| Crystal | Space group | System | Method | Remark | Largest single-site spin moment (m_max) [μ_B] | experiment |
|---|---|---|---|---|---|---|
| MgMn2F6(10-11) surface | R-3 | d_slab = 9.2 Å | DFT-HSE06 | - | 4.370 | - |
| K2HTiF7 | P21/m | O substituting for F (site 2 of 5), site fraction 1/28 | DD-r2SCANH | doubtful: the result may have an error that comes from the set-up or the analysis | 0.721 | - |
| β-Co2As2O7 | C2/m | (110) surface, 5.0 Å film | HLE16 | - | 2.593 | - |
| VSnS4 | P2/c | nanosheet, 1-layer-thick film | HISS | - | 1.101 | - |
| nickel gallate (NiGa2O4) | Imma | - | N12 | not the ground state | 1.502 | - |
| KRuO3 | P21/c | - | DFT-PBEsol | doubtful: the cell isn't fully relaxed | 0.110 | - |
| MnHfF6 | Fm-3m | - | r2SCAN-L | - | 4.635 | - |
| Ag2Cu3F8(110) surface | C2/m | d_slab = 5.1 Å | r2SCAN+rVV10 | - | 0.763 | - |
| Hf3VTe8 | R-3m | sheet, 2 layers | HSE06+D3(BJ) | doubtful | 1.916 | - |
| Ti4CoZn3 | P4/mmm | neutral Co-on-Zn antisite (next to 8 Ti and 6 Zn), 32-atom cell | DFT-r2SCAN | - | 1.688 | - |
| TaPO5 | P4/nmm | neutral Ta vacancy, 28-atom cell | DFT-PBEsol | doubtful: differences from other cells or methods may come from unequal k-meshes, smearings or other settings | 1.402 | - |
| double perovskite Ca2ScOsO6(010) surface | - | d_slab = 5.6 Å | DFT-HSE06 | not the ground state | 1.449 | - |
| K2AgVSe4(100) surface | Fddd | d_slab = 4.4 Å | DFT-HSE06 | - | 2.602 | - |
| BaMnWO6 | P312 | - | DFT-HSE06 | - | 2.765 | - |
| NaAg2BiBr6 | R3 | Pt substituting for Na, site fraction 1/4 | DD-r2SCANH | - | 0.741 | - |
| CsVI3 | P63/mmc | (10-10) surface, 20.7 Å film | DFT-HSE06 | not the ground state | 2.817 | - |
| BaNi4O8 | R-3m | Sn substituting for Ni (site 1 of 2), site fraction 1/8 | DFT-HSE06 | doubtful: the cells may be in different spin or electronic states, so their differences needn't come from the stated change | 0.894 | - |
| LiH2AsOF6 | Imma | neutral H vacancy, 44-atom cell | DFT-PBEsol | doubtful: differences from other cells or methods may come from unequal k-meshes, smearings or other settings | 0.417 | - |
| Cs2FeF6(11-20) surface | P-3m1 | d_slab = 9.1 Å | DFT-r2SCAN | - | 3.293 | - |
| Rb2LiTiCl6(10-10) surface | P-3m1 | d_slab = 12.1 Å | SOGGA | - | 0.850 | - |
| double perovskite Sr2GdNbO6 | - | - | PBEsol+U | - | 6.843 | - |
| Li12Nb4PO13 | P1 | - | WC | doubtful | 0.003 | - |
| K2TlFeO4 | I-4 | - | DFT-r2SCAN | not the ground state | 3.946 | - |
| YbMnSb2 | P4/nmm | - | HISS | - | 4.397 | YbMnSb2 (orthorhombic Pnma): ordered moment 3.17 μB (single crystal, for Mn, single-crystal neutron diffraction) |